DFT results

CaPd3ZnAl [P2/m] by DFT-PBEsol → Debye temperature from elastic constants 328.8 K
ZnAu3 [Pm-3m] by DFT-r2SCAN → calculated electronic band gap 0.00 eV
Pb2Zn2S3Te [R3m] by DFT-HSE06 → calculated electronic band gap 0.56 eV
Zr2TaNbGe2 [#71], -1.5% biaxial strain parallel to (001) by DFT-r2SCAN → largest Nb–ligand distance in the first coordination shell 2.786 Å, strain perpendicular to the (001) plane 0.788 %
CdGaAsSe [R3m] by DFT (LDA) (remark: doubtful: the gap is so narrow that the bands may be inverted) → electron effective mass 0.02 m0
AuGaTe2 [P1], +0.5% biaxial strain in the (001) plane by rVV10 (remark: without LO-TO splitting) → highest Γ-point phonon frequency 218 cm⁻¹
Ba3Hf2PbO9 [#164] by DFT-PBEsol (remark: doubtful: two programs disagree under PBEsol) → ε(0) 45.3
antifluorite Rb2Te by DFT-r2SCAN (remark: without LO-TO splitting) → highest Γ-point phonon frequency 83 cm⁻¹
CaAg4P2 [#65], -0.8% biaxial strain parallel to (001) by DFT-PBEsol → volume per atom 17.6 Å³/atom
HfMnAu4 [#12] by optPBE-vdW → volume per atom 18.1 Å³/atom
Ag2Bi2S3Se [C2], on the lattice of Ag2Tl2S3Se by GW (G0W0@HSE06) → calculated smallest direct gap 1.232 eV
β-brass (CuZn) [Pm-3m] by PET-OMAD-S (machine-learned potential) → volume per atom 12.3 Å³/atom [experiment: volume 12.77 Å³/atom (diffraction)]